Q: What does r²SCAN give for Ba<sub>2</sub>ZrSnO<sub>6</sub> (No. 123) (at 8 GPa, starting from the P4/mmm structure)?
A: The calculated lowest direct band-gap energy E<sub>dir</sub> is 4.848 eV.
Experimentally, BaZr0.5Sn0.5O3 (alloy, Pm-3m) at ambient pressure has a band gap of 4.2 eV (UV-vis diffuse reflectance at room temperature).

Task: estimate the GGA-PBEsol result for C14 Laves phase TiFe2 (P63/mmc) (-2% biaxial strain in the (11-20) plane).
Answer: strain perpendicular to the (11-20) plane 1.996 %

Task: estimate the GGA-PBE result for rock-salt MgS (Fm-3m) (+3.6% shear strain between [001] and [110]).
Answer: harmonic mean of the directional hole effective masses 0.506 m0, E<sub>strain</sub> 3.902 meV/atom and tangential stress 1.943 GPa

Q: What does LDA give for infinite-layer CaCoO<sub>2</sub> (No. 123)?
A: The mean density of states in a window of roughly ±0.2 eV centred on E<sub>F</sub> is 0.775 states/eV per atom, the avg. Fermi velocity v<sub>F</sub> is 2.778 10⁵ m/s, the spin polarisation near the Fermi level is -74.12 % and the max. atomic spin moment m<sub>s</sub> is 1.673 μB.

Task: estimate the LDA result for InGaAl2N4 (#187) (external pressure of 2 GPa).
Answer: CBM effective mass 0.18 m0

Q: What does rev-vdW-DF2 give for SnGe3Se4 (Pm) (-2% uniaxial strain along [100])?
A: The E<sub>strain</sub> is 0.821 meV/atom and the uniaxial stress σ (positive in tension) is -0.484 GPa.

Q: What does GGA-PBEsol give for MgTaNbO<sub>6</sub> (No. 113) (biaxial ε<sub>∥</sub> = +3%, (100) plane)?
A: The volume is 12 A^3/atom.

Q: What does PET-OMat-S+D3(BJ) (machine-learned potential) give for In<sub>3</sub>GaSe<sub>3</sub>S (No. 156) (biaxial ε<sub>∥</sub> = -4.5%, (0001) plane) (remark: without LO-TO splitting)?
A: The maximum zone-center phonon frequency (no LO-TO splitting) is 302 cm-1.

Task: estimate the GGA-PBEsol result for Sr<sub>2</sub>TiMnO<sub>6</sub> (No. 123) (ε_[110] = +2.4%, uniaxial) (remark: not the ground state).
Answer: average strain perpendicular to the loading direction -0.540 %

Task: estimate the PET-OMAD-S (machine-learned potential) result for YInAlN<sub>3</sub> (No. 107).
Answer: volume 12 A^3/atom

Q: What does GGA-PBEsol give for GeSi2 (Imm2) (remark: without LO-TO splitting)?
A: The maximum zone-center phonon frequency (no LO-TO splitting) is 479 cm-1.

Q: What does PET-OMAD-S (machine-learned potential) give for SrHfB4C4 (P4/m)?
A: The C44 is 84.13 GPa, the Poisson's ratio (Hill) is 0.221, the aggregate compressional wave velocity V<sub>P</sub> is 7.636 km s⁻¹, the isotropic aggregate V<sub>S</sub> is 4.573 km s⁻¹ and the θ<sub>D</sub> from elastic constants is 703.4 K.

Task: estimate the LDA result for Ca<sub>2</sub>ZrSnO<sub>6</sub> (No. 123).
Answer: volume 13 A^3/atom

Q: What does PET-OMat-S (machine-learned potential) give for YSc2Ga2N5 (R3m)?
A: The C44 is 59.69 GPa, the Poisson's ratio (Hill) is 0.346, the aggregate compressional wave velocity V<sub>P</sub> is 6.844 km s⁻¹, the isotropic aggregate V<sub>S</sub> is 3.320 km s⁻¹ and the θ<sub>D</sub> from elastic constants is 492.9 K.

Task: estimate the PBE+D3(BJ) result for InGa<sub>3</sub>S<sub>4</sub> (No. 156).
Answer: calculated lowest direct band-gap energy E<sub>dir</sub> 1.243 eV

Task: estimate the GGA-PBE result for Zr<sub>2</sub>TiTaSi<sub>8</sub> (No. 3) (remark: doubtful: it includes the strain energy of another functional's geometry).
Answer: E<sub>f</sub> -0.5 eV/atom

Task: estimate the MACE-MPA-0 (machine-learned potential) result for LiYSeTe (No. 156) (remark: without LO-TO splitting).
Answer: maximum zone-center phonon frequency (no LO-TO splitting) 291 cm-1

Q: What does PBE+D3(BJ) give for HfSeS (No. 164)?
A: The volume is 23 A^3/atom.

Q: What does r²SCAN+rVV10 give for Ga<sub>2</sub>TeSe (No. 186) (biaxial ε<sub>∥</sub> = +3%, (0001) plane)?
A: The volume is 29 A^3/atom.

Q: What does r²SCAN give for AuCu<sub>2</sub>Sn<sub>3</sub> (No. 8) (biaxial ε<sub>∥</sub> = +1.5%, (001) plane)?
A: The a-axis lattice constant is 12.88 angstrom, the b is 4.298 angstrom, the lattice parameter c is 8.846 angstrom, the ρ is 9.223 g cm⁻³, the mean nearest-neighbour distance is 2.624 angstrom and the min. Cu–1NN distance is 2.515 angstrom.

Q: What does r²SCAN give for NiCu (No. 187)?
A: The E<sub>f</sub> is 0.1 eV/atom.

Q: What does GGA-PBEsol give for Nb<sub>2</sub>CN (No. 166)?
A: The mean density of states in a window of roughly ±0.2 eV centred on E<sub>F</sub> is 0.315 states/eV per atom and the avg. Fermi velocity v<sub>F</sub> is 7.257 10⁵ m/s.

Task: estimate the GGA-PBEsol result for Pt<sub>2</sub>NiCuAl<sub>5</sub> (No. 156) (ε_[0001] = +0.75%, uniaxial).
Answer: mean density of states in a window of roughly ±0.2 eV centred on E<sub>F</sub> 0.487 states/eV per atom and uniaxial stress σ (positive in tension) 0.536 GPa

Q: What does r²SCAN give for Ni (nickel) (No. 225)?
A: The net spin moment is 0.7 μ_B/atom.
When it is measured, the saturation moment per atom is 0.604 μB (extrapolated to 0 K).

Task: estimate the r²SCAN result for ZrNbF<sub>6</sub> (No. 225).
Answer: mean density of states in a window of roughly ±0.2 eV centred on E<sub>F</sub> 1.029 states/eV per atom

Q: What does GGA-PBEsol give for spinel cobalt orthosilicate?
A: The volume is 9 A^3/atom.
When Co2SiO4 (Pnma) is measured, the volume is 10.54 Å³/atom (diffraction).

Task: estimate the vdW-DF result for Zn2AsBr (R3m, no. 160) (uniaxial strain ∥ [11-20]: +2.25%).
Answer: volume 29 A^3/atom

Task: estimate the GGA-PBEsol result for HfTa<sub>2</sub>Nb<sub>2</sub>C<sub>5</sub> (No. 2) (C2/m site ordering).
Answer: calculated VBM–CBM gap 0.0 eV

Task: estimate the MACE-MPA-0 (machine-learned potential) result for HfTiVN3 (I4mm) (-2.4% biaxial strain in the (001) plane).
Answer: E<sub>strain</sub> 22.04 meV/atom and half-trace of the in-plane stress tensor (compression negative) -15.46 GPa

Task: estimate the SevenNet-0 (machine-learned potential) result for Ga4AlP5 (Cm) (-1% biaxial strain in the (001) plane).
Answer: volume 21 A^3/atom

Q: What does r²SCAN+D3(BJ) give for Al3PAs2 (Imm2)?
A: The calculated VBM–CBM gap is 1.8 eV.

Q: What does LDA give for In<sub>3</sub>GaSe<sub>2</sub>S<sub>2</sub> (No. 156) (biaxial ε<sub>∥</sub> = -3.6%, (0001) plane)?
A: The calculated VBM–CBM gap is 1.2 eV.